- C11H11IN4O [#2]: r2SCAN+rVV10 shifted to the HSE06 gap real part of the refractive index at 589 nm with the electric field 39° off the b axis 1.63, refractive index at 589 nm in a direction 34° from the a axis 2.04, refractive index at 589 nm at 46° to the c axis 2.18
- Sc2Te3 [R-3m]: r2SCAN shifted to the HSE06 gap + SOC ordinary refractive index at 589 nm 4.28, n (E ∥ c, λ = 589 nm) 3.91
- As2 Fe1 Nb2 Ru1 [#6]: r2SCAN shifted to the HSE06 gap refractive index at 589 nm in a direction 37° from the a axis 5.58, refractive index n along [010] at λ = 589 nm 5.61, refractive index at 589 nm at 27° to the c axis 5.62
- NaCl2F8 [C2/c]: r2SCAN shifted to the HSE06 gap refractive index at 589 nm in a direction 26° from the a axis 0.01, refractive index n along [010] at λ = 589 nm 1.97, refractive index at 589 nm at 35° to the c axis 1.99
- CsKSnSe2S [C2/m]: r2SCAN+rVV10 shifted to the HSE06 gap refractive index n along [010] at λ = 589 nm 2.05, refractive index at 589 nm in a direction 62° from the a axis 2.20, refractive index at 589 nm at 24° to the c axis 2.26
- C20H16Br2CuN8S2 [#2]: r2SCAN+rVV10 shifted to the HSE06 gap refractive index at 589 nm in a direction 9° from the a axis 1.64, refractive index at 589 nm at 39° to the c axis 2.00, real part of the refractive index at 589 nm with the electric field 58° off the b axis 2.13
- Rb2TiI4Br2 [C2/m]: r2SCAN+rVV10 shifted to the HSE06 gap refractive index at 589 nm in a direction 34° from the a axis 2.90, refractive index at 589 nm at 27° to the c axis 3.07, refractive index n along [010] at λ = 589 nm 4.09
- Fe1 O6 Ta1 Zn2 [#11]: r2SCAN+U shifted to the HSE06 gap refractive index n along [010] at λ = 589 nm 2.26, refractive index at 589 nm in a direction 31° from the a axis 2.31, refractive index at 589 nm at 31° to the c axis 2.33
- Mn1 O24 P6 Ti3 V2 [#146]: r2SCAN+U shifted to the HSE06 gap ordinary refractive index at 589 nm 1.87, n (E ∥ c, λ = 589 nm) 1.40
- B1 H5 P2 [#1]: r2SCAN+rVV10 shifted to the HSE06 gap refractive index (589 nm, nearly ⊥ ab plane) 1.93, real part of the refractive index at 589 nm with the electric field 11° off the b axis 2.03, refractive index at 589 nm in a direction 23° from the a axis 2.18
- C6H3N3O2S [#14]: r2SCAN+rVV10 shifted to the HSE06 gap refractive index at 589 nm in a direction 41° from the a axis 1.95, refractive index n along [010] at λ = 589 nm 2.22, refractive index at 589 nm at 48° to the c axis 2.42
- As2 Nb1 O8 Tl1 [#164]: r2SCAN shifted to the HSE06 gap ordinary refractive index at 589 nm 1.92, n (E ∥ c, λ = 589 nm) 1.95
- C38H28N2O8 [#2]: r2SCAN+rVV10 shifted to the HSE06 gap refractive index (589 nm, nearly ⊥ ab plane) 1.72, refractive index at 589 nm in a direction 13° from the a axis 1.86, real part of the refractive index at 589 nm with the electric field 5° off the b axis 1.95
- Br1 Cl3 Zr2 [#187]: r2SCAN+rVV10 shifted to the HSE06 gap ordinary refractive index at 589 nm 5.03, n (E ∥ c, λ = 589 nm) 2.47
- Br4 Pd4 Te3 [#2]: r2SCAN+rVV10 shifted to the HSE06 gap real part of the refractive index at 589 nm with the electric field 40° off the b axis 3.67, refractive index at 589 nm at 30° to the c axis 3.73, refractive index at 589 nm in a direction 46° from the a axis 3.95
- In2 O6 Zn3 [#1]: r2SCAN shifted to the HSE06 gap refractive index at 589 nm normal to the ab plane 2.04, refractive index at 589 nm in a direction 7° from the a axis 2.08, real part of the refractive index at 589 nm with the electric field 6° off the b axis 2.08
- B4 O14 Sr5 Te1 [#128]: r2SCAN shifted to the HSE06 gap ordinary refractive index at 589 nm 1.74, n (E ∥ c, λ = 589 nm) 1.78
- Ga1 Li1 P2 Sr1 [#12]: r2SCAN shifted to the HSE06 gap refractive index at 589 nm in a direction 11° from the a axis 3.13, refractive index n along [010] at λ = 589 nm 3.21, refractive index at 589 nm at 23° to the c axis 3.48
- GaPO4 [Cc]: r2SCAN shifted to the HSE06 gap index of refraction at 589 nm approximately perpendicular to the bc-plane 1.57, refractive index n along [010] at λ = 589 nm 1.58, refractive index at 589 nm at 8° to the c axis 1.59; vs expt.: GaPO4 (P3121): refractive index 1.599 (single crystal, in the basal plane)
- Al1 Ca2 F7 [#62]: r2SCAN shifted to the HSE06 gap n_a(589 nm) 1.42, refractive index n along [010] at λ = 589 nm 1.42, n (E ∥ c, λ = 589 nm) 1.43
- RbMgAsI6 [P312]: r2SCAN+rVV10 shifted to the HSE06 gap ordinary refractive index at 589 nm 2.50, n (E ∥ c, λ = 589 nm) 2.38
- BaPuO4(OH)·H2O [#2]: r2SCAN shifted to the HSE06 gap real part of the refractive index at 589 nm with the electric field 57° off the b axis 1.81, real part of the refractive index at 589 nm with the electric field 37° off the b axis 1.99, refractive index at 589 nm in a direction 18° from the a axis 2.07
- TeOF2 [Pnna]: r2SCAN+rVV10 shifted to the HSE06 gap n_a(589 nm) 1.81, refractive index n along [010] at λ = 589 nm 1.83, n (E ∥ c, λ = 589 nm) 1.73
- kukharenkoite-(La) (Ba2La(CO3)3F): r2SCAN shifted to the HSE06 gap refractive index at 589 nm at 40° to the c axis 1.59, refractive index n along [010] at λ = 589 nm 1.73, refractive index at 589 nm in a direction 28° from the a axis 1.74
- Al2 Br8 In1 Tl1 [#148]: r2SCAN shifted to the HSE06 gap + SOC ordinary refractive index at 589 nm 1.97, n (E ∥ c, λ = 589 nm) 1.99
- Ba1 Pd1 Se2 [#63]: r2SCAN+rVV10 shifted to the HSE06 gap n_a(589 nm) 3.68, refractive index n along [010] at λ = 589 nm 2.50, n (E ∥ c, λ = 589 nm) 3.67
- Br6 Mo1 Tl2 [#87]: r2SCAN+U+rVV10 shifted to the HSE06 gap ordinary refractive index at 589 nm 2.11, n (E ∥ c, λ = 589 nm) 2.30
- Be2 Mg1 Te3 [#9]: r2SCAN+rVV10 shifted to the HSE06 gap refractive index at 589 nm at 12° to the c axis 2.64, refractive index n along [010] at λ = 589 nm 2.65, refractive index at 589 nm in a direction 31° from the a axis 2.66
- Pa1 Rb3 S4 [#65]: r2SCAN+rVV10 shifted to the HSE06 gap n_a(589 nm) 2.03, refractive index n along [010] at λ = 589 nm 2.27, n (E ∥ c, λ = 589 nm) 2.22
- Cl3 Gd1 La1 [#12]: r2SCAN+rVV10 shifted to the HSE06 gap refractive index at 589 nm in a direction 30° from the a axis 2.02, real part of the refractive index at 589 nm with the electric field 22° off the b axis 2.76, refractive index at 589 nm at 47° to the c axis 2.22
- Cs1 Cu1 S3 [#15]: r2SCAN+rVV10 shifted to the HSE06 gap refractive index n along [010] at λ = 589 nm 2.54, refractive index at 589 nm at 23° to the c axis 2.56, refractive index at 589 nm in a direction 52° from the a axis 3.21
- C7H7CuNO6 [#15]: r2SCAN+rVV10 shifted to the HSE06 gap refractive index at 589 nm normal to the ab plane 1.53, n_a(589 nm) 1.81, refractive index n along [010] at λ = 589 nm 1.83